HISS predicts that CsH2I (space group Pmmn) has a calculated bandgap energy of 5.84 eV. HSE03 gives cubic Cs₂AgBiBr₆ (at 2 GPa) a calculated bandgap energy of 1.88 eV. Experiment gives Cs2AgBiBr6 (double perovskite, Fm-3m) at ambient pressure a band gap of 1.95 eV (diffuse reflectance). DD-RSH-CAM gives SrMg2TeO6 (space group R-3) a calculated bandgap energy of 6.94 eV. HSE06 predicts that Cs₂AuScH₆ (space group Cm) has a calculated bandgap energy of 3.24 eV. PBEsol predicts that PdAg₃ (space group P6₃/mmc) has a calculated bandgap energy of 0.00 eV. r2SCAN+SOC predicts that PtGe₂ (space group Pnnm) (-1% biaxial strain in the (001) plane) has a calculated bandgap energy of 0.00 eV. In the lab, unstrained PtGe2 (Pnnm) shows a band gap of 0 eV (metallic, no gap). HSE12s gives Ba4ZnCd (space group Cmmm) a calculated bandgap energy of 0.00 eV. optB88-vdW gives Y2MoAl3 (space group R-3m) (on the lattice of Sc2MoAl3) a calculated bandgap energy of 0.00 eV. HSE06 predicts that Mo3In (space group P4/mmm) has a calculated bandgap energy of 0.00 eV. TASK gives AgZnVS₂O₂ (space group C2) a calculated bandgap energy of 1.54 eV. WC gives NbPtCu₄ (space group F-43m) a calculated bandgap energy of 0.00 eV. PBEsol+D3(BJ) gives Se (space group R-3) a calculated bandgap energy of 0.61 eV. In the lab, Se (R-3) shows a band gap of 1.9 eV (rhombohedral (Se6 rings)). SCAN0 gives Cs₄PdPtH₄ (space group Cmmm) a calculated bandgap energy of 2.74 eV. HSEsol predicts that TaAu (space group Cmmm) has a calculated bandgap energy of 0.00 eV. DD-r2SCANH predicts that BiTaO₄ (space group C2) (remark: doubtful) has a calculated bandgap energy of 3.94 eV. As measured, BiTaO4 (P-1) has a band gap of 3.06 eV (powder, UV-vis diffuse reflectance). r2SCAN+SOC predicts that Ta₃InC (space group Cmcm) has a calculated bandgap energy of 0.00 eV.